{"formula": "rhombohedral BaTiO3", "sg": "R3m", "case": "+4.5% biaxial strain in the (0001) plane, other dimensions held", "experiment": "unstrained BaTiO3 (P4mm): size of the birefringence 0.097 (single crystal, at 450 nm); unstrained BaTiO3 (perovskite): refractive index 2.4 (single crystal, n0); unstrained BaTiO3 (tetragonal perovskite, P4mm): electronic permittivity 5.3 (single crystal, ellipsometry)", "xc": "PBEsol", "lowest optical phonon frequency at Γ (imaginary shown as negative) [cm⁻¹]": 119.6, "orientationally averaged electronic relative permittivity εr,∞": 5.341, "polarization-averaged long-wavelength refractive index": 2.311, "signed birefringence (nε − nω)": -0.204}